Calculated properties

Zn3Cd4MgO8 in Pm, No. 6 by revTPSS -> computed electronic band gap 0.25 eV
Mg2ZrTiO6 in P4/mmm, at 5 GPa, started as Cmmm by DFT (LDA) -> computed electronic band gap 1.07 eV
cubic HfPbO3 in Pm-3m, No. 221 by B3LYP -> computed electronic band gap 4.01 eV [observed: HfPbO3 (perovskite, Pbam): band gap 3.4 eV (optical measurement)]
Sn3TiS5Se3 in Pm, No. 6 by PBE+D3(BJ) -> computed electronic band gap 0.00 eV
α-alane (AlH3) by HSE06@PBE -> computed electronic band gap 3.65 eV [observed: optical gap 3.72 eV (powder, UV-vis diffuse reflectance absorption edge)]
monoclinic ZrO2, +1.6% (010) biaxial strain by PBE0@PBE -> computed electronic band gap 6.41 eV [observed: unstrained ZrO2 (P21/c): band gap 5.3 eV]
chalcopyrite InCuTe2, +1.5% (100) biaxial strain by DFT (LDA) -> computed electronic band gap 0.00 eV [observed: unstrained InCuTe2 (I-42d): band gap 1.06 eV]
InGaBi2S6 in P-6m2, No. 187 by DFT (PBEsol) -> computed electronic band gap 0.18 eV